Computed values

1. Cs₂Ag₂ZrTe₄ (C222): r2SCAN, of the electrons alone, at long wavelengths n 2.338, refractive index anisotropy (Δn) 0.177
2. Li₄ZnAs₂ (R3m): r2SCAN, of the electrons alone n 3.081, refractive index anisotropy (Δn) 0.080
3. RbLi₂LaF₆ (P4/mmm): r2SCAN, of the electrons alone, at long wavelengths n 1.569, refractive index anisotropy (Δn) 0.047
4. KNbWO₆ (Pnma): r2SCAN, of the electrons alone, at long wavelengths n 2.128, refractive index anisotropy (Δn) 0.128
5. CaSiF₆ (R3̄): r2SCAN, of the electrons alone, at long wavelengths n 1.373, refractive index anisotropy (Δn) 0.004
6. Ba3W2O9 (R-3m): r2SCAN, of the electrons alone, at long wavelengths n 2.119, refractive index anisotropy (Δn) 0.132
7. RbLiSnO₂ (C2/m): r2SCAN, of the electrons alone, at long wavelengths n 1.908, refractive index anisotropy (Δn) 0.270
8. CuAuS (Cmme): r2SCAN, of the electrons alone n 2.635, refractive index anisotropy (Δn) 0.192
9. Na2CuAlP2 (Ibam): r2SCAN, of the electrons alone n 2.778
10. LaAlO₃ (Imma): r2SCAN, of the electrons alone, at long wavelengths n 2.098, refractive index anisotropy (Δn) 0.017; vs expt.: LaAlO3 (R-3c): refractive index = 2 (at 1240 nm, spectroscopic ellipsometry)
11. BaSbF₅ (Pbcm): r2SCAN, of the electrons alone, at long wavelengths n 1.572, refractive index anisotropy (Δn) 0.047
12. CsLi3Cl4 (I-4m2): r2SCAN, of the electrons alone, at long wavelengths n 1.587, refractive index anisotropy (Δn) 0.005